Simulation summary

We ran r2SCAN+rVV10 on In4GaN5 (P21, No. 4) and found that its computed smallest valence-to-conduction band separation at the same k-point is 0.38 eV. Experimentally, Ga0.2In0.8N (alloy, P63mc) has a band gap of 0.98 eV (film, 10 K, photoluminescence). When tetragonal lithium metaborate is calculated with HSE06, the computed smallest valence-to-conduction band separation at the same k-point is 9.29 eV. Experimentally, LiBO2 (P21/c) has an optical gap of 7.56 eV (vacuum-UV transmission cutoff). When Be6SiO8 (I-42m, No. 121) is calculated with HSE06, the computed smallest valence-to-conduction band separation at the same k-point is 8.57 eV. We ran HSE06+D3 on SnTe2S8O18F6 (P-1, No. 2) and found that its computed smallest valence-to-conduction band separation at the same k-point is 2.17 eV, its density is 2.90 g/cc and its formation energy ΔEcp relative to the most competing phases is 35 meV/atom.